DFT results

Q: What does r2SCAN+rVV10 give for Cr2SbTe (P-6m2)?
A: The volume is 22 A^3/atom.

Task: estimate the MACE-MPA-0 (machine-learned potential) result for β-LiAl (-2% biaxial strain in the (111) plane).
Answer: volume 15 A^3/atom

Measurements on PtFe (P4/mmm) find a volume of 13.70 Å³/atom (diffraction).
Task: estimate the DFT-PBEsol result for PtFe (Pm-3m) (remark: not the ground state).
Answer: volume 14 A^3/atom

Task: estimate the DFT-PBEsol result for ordered InP0.5Sb0.5 (R3m) (at 2 GPa).
Answer: volume 29 A^3/atom